Computed values

Calculations on ZrO2 (P42/nmc) with LDA yield an average volume per atom of 10.8 Å^3/atom. When it is measured, the volume is 11.16 Å³/atom (diffraction).
Calculations on rhombohedral SrYB₂O₆ (R3̄) with MACE-MPA-0 (machine-learned potential) yield an average volume per atom of 13.9 Å^3/atom.
Calculations on tetragonal La₂BiSb (P4/mmm) with PBEsol yield an average volume per atom of 34.4 Å^3/atom.
With PET-OMat-S+D3(BJ) (machine-learned potential), we obtain for rhombohedral aluminum monotelluride (R3̄m) (+1.5% (0001) biaxial strain) an average volume per atom of 31.1 Å^3/atom.
With r2SCAN, we obtain for AlSb (P63/mmc) an average volume per atom of 23.4 Å^3/atom. Experimentally, AlSb (F-43m) has a volume of 28.86 Å³/atom (diffraction).
With HSE06, we obtain for rhombohedral In₄GaP₂Sb₃ (R3m) (+2% (0001) biaxial strain) an average volume per atom of 30.8 Å^3/atom.
With BEEF-vdW, we obtain for RbCd4P2As (R-3m) (+1% biaxial strain in the (0001) plane) an average volume per atom of 27.7 Å^3/atom.
With HSE06, we obtain for monoclinic Ag₂CuGaF₆ (C2/m) (remark: doubtful: it relaxed to a cell whose proportions differ from the given one's by over 8%) an average volume per atom of 14.7 Å^3/atom.
With r2SCAN+rVV10, we obtain for monoclinic LiLaCoCu (C2) an average volume per atom of 18.5 Å^3/atom.
With PBEsol, we obtain for TaRuNiCu (I-4m2) an average volume per atom of 13.2 Å^3/atom.
Calculations on trigonal tellurium disulfide (P3̄m1) (-3% (0001) biaxial strain) with PET-OMat-S+D3(BJ) (machine-learned potential) yield an average volume per atom of 22.8 Å^3/atom.
Calculations on orthorhombic AlBAsSb (Pmm2) (-0.5% (001) biaxial strain) with PBEsol yield an average volume per atom of 20.5 Å^3/atom.
With Hartree-Fock, we obtain for hexagonal NaCaLuH₆ (P6̄) (at 2.5 GPa) an average volume per atom of 11.5 Å^3/atom.
With PBEsol, we obtain for orthorhombic CoIrGe₂ (Pmc2₁) an average volume per atom of 13.8 Å^3/atom.
Calculations on trigonal HfZrMoTe₆ (P3m1) with rVV10 yield an average volume per atom of 29.3 Å^3/atom.
Calculations on orthorhombic TiTaPd₂Si₂ (Amm2) with r2SCAN yield an average volume per atom of 15.2 Å^3/atom.
With r2SCAN+rVV10, we obtain for cubic Cu₇Si (Fm3̄m) (uniaxially strained by -0.5% along [110]) an average volume per atom of 11.4 Å^3/atom.
Calculations on tetragonal Cs₂GeCl₅I (I4mm) with PBEsol+D3 yield an average volume per atom of 31.2 Å^3/atom.
With rVV10, we obtain for rocksalt cupric oxide an average volume per atom of 9.7 Å^3/atom. In the lab, CuO (C2/c) shows a volume of 10.11 Å³/atom (diffraction).
Calculations on tetragonal LuFe₂Si₂ (I4/mmm) with WC yield an average volume per atom of 14.1 Å^3/atom.
Calculations on hexagonal dinickel germanide (P6₃/mmc) (-2% (0001) biaxial strain) with PET-OMat-S (machine-learned potential) yield an average volume per atom of 11.6 Å^3/atom.
With rVV10, we obtain for orthorhombic gallium (Cmcm) an average volume per atom of 20.1 Å^3/atom. As measured, it has a volume of 18.68 Å³/atom (257 K, diffraction).
Calculations on BaGeAs2O8 (C2/m) with r2SCAN+D3(BJ) yield an average volume per atom of 13.8 Å^3/atom.
With r2SCAN, we obtain for InB4P5 (R3m) an average volume per atom of 14.3 Å^3/atom.
Calculations on orthorhombic BFCl₂ (Cmcm) (at 1.5 GPa) with r2SCAN+D3(BJ) yield an average volume per atom of 19.2 Å^3/atom.
With Stillinger-Weber (force field), we obtain for rhombohedral CdHgSTe (R3m) an average volume per atom of 29.0 Å^3/atom.
Calculations on trigonal InAl₂NAs₂ (P3m1) (-3% (0001) biaxial strain) with PET-OMAD-S (machine-learned potential) yield an average volume per atom of 19.3 Å^3/atom.
Calculations on orthorhombic Pb₃C₂Ge (Imm2) with r2SCAN yield an average volume per atom of 22.6 Å^3/atom.
With r2SCAN, we obtain for rhombohedral thallium hexafluoroarsenate (R3̄) (-1.5% (112̄0) biaxial strain) an average volume per atom of 14.8 Å^3/atom.
With PBEsol, we obtain for rhombohedral NaKO (R3m) an average volume per atom of 18.9 Å^3/atom.
With PET-MAD-S 1.6+D3(BJ) (machine-learned potential), we obtain for CdSiF6 (R-3) an average volume per atom of 12.0 Å^3/atom.
With r2SCAN+SOC, we obtain for La3ScS6 (P3m1) an average volume per atom of 25.2 Å^3/atom.